Simulation summary

| Compound | Symmetry | System | measured | Theory | Remark | Result |
|---|---|---|---|---|---|---|
| Bi2WO6 | Aea2 | -0.75% uniaxial strain along [010] | - | CAM-B3LYP | - | theoretical minimum vertical band gap 6.235 eV |
| CsIO3 | R3m, rhombohedral | - | volume 20.37 Å³/atom (296 K, diffraction) | SevenNet-0+D3(BJ) (machine-learned potential) | - | mean atomic volume 21 Å³ per atom |
| TiWS2Te2 | P-6m2 | +2% uniaxial strain along [11-20] | - | HSEsol | - | theoretical band gap 0.0 eV |
| Co4Ga3Ge | P4/mmm | - | - | r2SCAN+rVV10 | - | mean atomic volume 12 Å³ per atom |
| Zn6S3Se2Te | P3m1, trigonal | -0.75% isotropic strain within the (0001) plane | - | Stillinger-Weber (force field) | - | mean atomic volume 22 Å³ per atom |
| Al2B4N3P3 | C222 | - | - | DFT (PBEsol) | - | elastic-constant Debye temperature T_D 913.0 K |
| SrPdPt2O6 | Cmmm, orthorhombic | - | - | AM05 | doubtful: the gap is so narrow that the bands may be crossed or inverted | theoretical band gap 0.0 eV |
| ScCdAg2 | P4mm, tetragonal | - | - | SevenNet-0 (machine-learned potential) | doubtful: it relaxed to a cell whose proportions differ from the given one's by over 8% | elastic constant C44 27.82 GPa; VRH Poisson's ratio 0.407 |
| ordered Ga0.2In0.8As0.6P0.4 | R3m, rhombohedral | external pressure of 2 GPa | - | PET-OMat-S (machine-learned potential) | - | mean atomic volume 26 Å³ per atom |
| cubic MnZrF6 | Fm-3m, cubic | +0.5% isotropic strain within the (001) plane | - | HSE06 hybrid DFT | - | theoretical band gap 5.8 eV |
| Ta3C2P | P63/mmc | on the lattice of Zr3C2P | - | r2SCAN meta-GGA | - | N(E) within ~0.4 eV of E_F 0.521 states/eV per atom |
| Zr2PdAl3 | R-3m, rhombohedral | - | - | HSE06 hybrid DFT | - | ΔE_f -0.8 eV/atom |